DFT results

Calculations on wurtzite LiCl (3 GPa) with r²SCAN yield a V/N of 19 Å³ per atom. In experiments on LiCl (Fm-3m) at ambient pressure, the volume is 17.00 Å³/atom (diffraction).
Calculations on monoclinic BaBiO3 (C2/m) (+1.2% biaxial strain in the (010) plane) with r²SCAN yield a V/N of 17 Å³ per atom. Experimentally, unstrained BaBiO3 (C2/m) has a volume of 16.51 Å³/atom (diffraction).
Calculations on KRbInCuCl6 (F-43m) with r²SCAN yield a V/N of 25 Å³ per atom.
With GGA-PBEsol, we obtain for Ti₂HgN₂ (#99) (10 GPa) a V/N of 15 Å³ per atom.
Calculations on Zr₂Ti₂Si₃Ge (#6) (biaxially strained by +1.2% in the (100) plane) with PET-OMat-S (machine-learned potential) yield a V/N of 17 Å³ per atom.
With GGA-PBEsol, we obtain for Ge2Si3 (Cm) (-1% biaxial strain in the (010) plane) a V/N of 21 Å³ per atom.
With GGA-PBEsol, we obtain for SrMg₂In (#123) a V/N of 28 Å³ per atom.
With rSCAN, we obtain for Sr₂PbNbO₆ (#123) a V/N of 15 Å³ per atom.
With PET-MAD-S 1.6 (machine-learned potential), we obtain for InGa₂N₃ (#44) (1 GPa) a V/N of 13 Å³ per atom.
With GGA-PBEsol, we obtain for MgMnTe₂ (#8) (+1.5% uniaxial strain parallel to [001]) a V/N of 32 Å³ per atom.
Calculations on AlAg (#166) with LDA yield a V/N of 16 Å³ per atom.
With GGA-PBEsol, we obtain for Na₅Cl₄Br (#166) (biaxially strained by +1.2% in the (11-20) plane) a V/N of 23 Å³ per atom.